Calculated properties

Formula; Symmetry; System; Functional; Remark; Volume per atom [Å³/atom]; experiment
ordered In₀.₇₅Al₀.₂₅As₀.₇₅Sb₀.₂₅; R3m; -; vdW-DF2; -; 32.3; -
GaPO₄ (gallium phosphate); C222₁; -; DFT (LDA); -; 13.2; volume 13.89 Å³/atom (diffraction)
Al₄Po₂Se₃; C2/m; -; PET-MAD-S 1.6 (machine-learned potential); -; 23.4; -
O₈Sn₃Sr₂; C2/m; -; rigid-ion Morse (force field); -; 15.2; -
MnNiCu2; I4/mmm; -; DFT-HSE06; -; 12.7; -
BiLiRb₂; Cmcm; -1% isotropic strain within the (001) plane; DFT-r2SCAN; -; 41.0; -
Al₂C₂TaTi₃; P3m1; -; OFR2; -; 13.8; -
CsRb3Te2; P-4m2; -; DFT-r2SCAN; -; 54.3; -
Ge₆MoSi₅; P3m1; -; GFN1-xTB (tight binding); -; 23.3; -
Hg3In3As2PSe3; Cm; -; PET-OMat-S (machine-learned potential); -; 29.6; -
ordered Mg₀.₅Zn₀.₅Hf; P4mm; -; MACE-MPA-0 (machine-learned potential); -; 20.3; -
Cs5CuSbAs; R3m; -; PET-OMat-S (machine-learned potential); -; 43.3; -
Cu₂Nb₃; I4/mmm; -; HISS; -; 15.6; -
AgIn₃Rh₂; P4/mmm; -; MS2; -; 17.3; -
BaF₆Sn₂; Immm; -; r2SCAN+rVV10; -; 17.3; -
ZnHg5Se4Te2; P3m1; -; DFT-r2SCAN; -; 30.4; -
Ge2Si; P-3m1; +1.5% biaxial strain in the (0001) plane; DFT-r2SCAN; -; 22.4; -
YTlTe2; R-3m; -; DFT-r2SCAN; -; 35.0; -
Al₇MgY₂; P-4m2; -; DFT-PBEsol; -; 20.1; -
MoN₄TiV₂; P3m1; -; DFT-HSE06; -; 9.0; -
BiGaInN; P3m1; -; HSE12s; -; 23.1; -
Ba₂O₅Sc₂; P4/mmm; -; DFT-PBEsol; -; 15.4; -
bcc selenium hexafluoride; -; -; r2SCAN+D3(BJ); doubtful: two programs disagree under rev-vdW-DF2; 15.0; -
InAl2N3; P-3m1; -; DFT-PBEsol; -; 9.7; -
La₂LuO₆Y; P-6m2; -; PBE0; -; 20.3; -
NbO₄Sb; Cmc2₁; -0.8% isotropic strain within the (001) plane; PET-MAD-S 1.6+D3(BJ) (machine-learned potential); -; 13.6; unstrained NbO4Sb (Pna21): volume 13.47 Å³/atom (diffraction)
AuInTe₄; C2/m; -; SevenNet-0 (machine-learned potential); -; 30.1; -
MgCd4O5; I4/m; -; SevenNet-l3i5 (machine-learned potential); -; 12.9; -
spinel nickel germanate; -; -; HISS; -; 9.8; -
CGeSi₆; R3m; under 5 GPa pressure; DFT-r2SCAN; -; 17.3; -
CsH₂N; P2₁/m; -; DFT-PBEsol; -; 17.2; -
Ba₃LaO₄; C2/m; -; SOGGA; -; 19.1; -